With DFT (PBEsol), we obtain for AmI2 (P2_1/c, no. 14) a length of lattice vector a of 7.236 Å, a b-axis length of 8.057 Å, a lattice parameter c of 7.690 Å, a mass per unit volume of 7.425 g/cm^3, an average nearest-neighbor distance ⟨d_NN⟩ of 3.197 Å and a β (conventional cell) of 97.56 deg. In the lab, it shows a = 7.677, b = 8.311, c = 7.925 Å (diffraction, on the paper's own axes) and a density of 6.6 g/cm³ (EuI2 type).

With DFT (PBEsol), we obtain for Cu3Au-type Ni3In a length of lattice vector a of 3.684 Å. Measurements on it find a = 3.75 Å (powder).

With DFT (PBEsol), we obtain for Hg3HfS2Cl6 (P2_1/c, no. 14) a length of lattice vector a of 6.873 Å, a b-axis length of 7.464 Å and a lattice parameter c of 12.93 Å.

Calculations on Ge substituting for Si in SmCu2Si2 (C2/m) (1 in 12) with DFT (PBEsol) yield a length of lattice vector a of 5.687 Å, a b-axis length of 9.826 Å, a lattice parameter c of 4.023 Å, an average of the 5 shortest interatomic distances from the doping site of 2.435 Å and a volume change per atom of 0.601 %.

Calculations on the As(Sb) defect (site 3 of 3) in La2Ir3AgSb4 (C222, no. 21) (1/12 substitution) with DFT (r2SCAN) yield a length of lattice vector a of 6.560 Å, a b-axis length of 6.554 Å, a lattice parameter c of 10.38 Å, an average of the 5 shortest interatomic distances from the doping site of 2.533 Å and a volume change per atom of -1.100 %.

With DFT (r2SCAN), we obtain for the Mg(Bi) defect in Bi2O2Te (I4/mmm, no. 139) (1/10 substitution) a length of lattice vector a of 3.948 Å, a lattice parameter c of 13.01 Å, an average of the 4 shortest interatomic distances from the doping site of 2.053 Å and a volume change per atom of -0.332 %.

With DFT (r2SCAN), we obtain for ordered Ba0.2Ca0.8Te (C2/m, no. 12) a length of lattice vector a of 15.31 Å, a b-axis length of 4.611 Å and a lattice parameter c of 11.33 Å.

With DFT (r2SCAN), we obtain for the Cl(I) defect in Cs3Au2I (P4/mmm, no. 123) (1/4 substitution) a length of lattice vector a of 4.373 Å, a lattice parameter c of 13.05 Å, an average of the 14 shortest interatomic distances from the doping site of 4.048 Å and a volume change per atom of -2.418 %.

Calculations on Ta7Cr (R-3m, no. 166) with DFT (r2SCAN) yield a length of lattice vector a of 9.172 Å and a lattice parameter c of 11.38 Å.

Calculations on the As(N) defect (site 1 of 2) in Ti2NbMo3N6 (R3, no. 146) (1/24 substitution) with DFT (r2SCAN) yield a length of lattice vector a of 5.025 Å, a lattice parameter c of 16.97 Å, an average of the 6 shortest interatomic distances from the doping site of 2.378 Å and a volume change per atom of 3.189 %.

Calculations on a (100) film of Sr2Pd2Ga (thickness t ≈ 10 Å (ordered-cell indices)) with DFT (PBEsol) yield a length of lattice vector a of 5.938 Å, a b-axis length of 7.995 Å, an average nearest-neighbor distance ⟨d_NN⟩ of 2.709 Å and a distance between the outermost atomic planes of 8.308 Å.

With DFT (r2SCAN), we obtain for the In(Pt) defect in moncheite (PtTe2) (1/9 substitution) a length of lattice vector a of 4.045 Å and an average of the 6 shortest interatomic distances from the doping site of 2.902 Å.

With DFT (r2SCAN), we obtain for the S(C) defect (site 1 of 2) in V4GaC3 (P6_3/mmc, no. 194) (doped with 16.7% sulfur) a length of lattice vector a of 2.960 Å, a lattice parameter c of 23.12 Å, an average of the 6 shortest interatomic distances from the doping site of 2.478 Å and a volume change per atom of 6.096 %.

Calculations on the Re(W) defect (next to 1 V and 7 W) in V2W7 (P-3m1, no. 164) (1/28 substitution) with DFT (r2SCAN) yield a length of lattice vector a of 4.416 Å, a lattice parameter c of 8.133 Å, an average of the 8 shortest interatomic distances from the doping site of 2.700 Å and a volume change per atom of -0.217 %.

Calculations on the As(P) defect (site 1 of 3) in ordered In0.6Ga0.4P (C2, no. 5) (1/15 substitution) with DFT (r2SCAN) yield a length of lattice vector a of 12.78 Å, a b-axis length of 5.742 Å, a lattice parameter c of 9.044 Å, an average of the 4 shortest interatomic distances from the doping site of 2.532 Å and a volume change per atom of 0.815 %.

With DFT (PBEsol), we obtain for the Ge(Pt) defect in L12 CrPt3 (Pm-3m, no. 221) (doped with 4.17% germanium) a length of lattice vector a of 3.865 Å, an average of the 12 shortest interatomic distances from the doping site of 2.720 Å and a volume change per atom of 0.236 %.

With DFT (r2SCAN), we obtain for the Ag(Pd) defect in PdAl2 (Fm-3m, no. 225) (1/8 substitution) a length of lattice vector a of 5.921 Å, an average of the 8 shortest interatomic distances from the doping site of 2.630 Å and a volume change per atom of 0.936 %.

Calculations on Ag substituting for W (14-fold site) in W (Pm-3n) (6.25% Ag) with DFT (r2SCAN) yield a length of lattice vector a of 5.057 Å, an average of the 14 shortest interatomic distances from the doping site of 2.946 Å and a volume change per atom of 0.260 %.

Calculations on the Sn(Al) defect (next to 1 Al) in Ca5Al4 (C2/m, no. 12) (1/16 substitution) with DFT (r2SCAN) yield a length of lattice vector a of 11.10 Å, a b-axis length of 4.832 Å, a lattice parameter c of 10.84 Å, an average distance from the dopant site to its nearest neighbor of 2.734 Å and a volume change per atom of 0.289 %.

With DFT (PBEsol), we obtain for the Ag(Pt) defect (site 4 of 4) in Ti2Pt9Zn (P4/mmm, no. 123) (1/18 substitution) a length of lattice vector a of 3.895 Å, a lattice parameter c of 11.67 Å, an average of the 12 shortest interatomic distances from the doping site of 2.767 Å and a volume change per atom of 0.452 %.

Calculations on the Nb(La) defect in T′-La2CuO4 (1/10 substitution) with DFT (r2SCAN) yield a length of lattice vector a of 4.000 Å, a lattice parameter c of 12.43 Å, an average of the 4 shortest interatomic distances from the doping site of 1.947 Å and a volume change per atom of -1.177 %.

Calculations on Sr2AgCu3Sb4 (C222) with DFT (PBEsol) yield a length of lattice vector a of 6.449 Å, a b-axis length of 6.460 Å and a lattice parameter c of 10.83 Å.

With DFT (r2SCAN), we obtain for the Ti(V) defect in VWMoRu (F-43m, no. 216) (1/8 substitution) a length of lattice vector a of 6.166 Å, an average of the 8 shortest interatomic distances from the doping site of 2.681 Å and a volume change per atom of 0.439 %.

With DFT (r2SCAN), we obtain for the Al(In) defect in chalcopyrite In0.5Ga0.5Sb (1/8 substitution) a length of lattice vector a of 6.336 Å, a lattice parameter c of 12.56 Å, an average of the 4 shortest interatomic distances from the doping site of 2.708 Å and a volume change per atom of -1.100 %.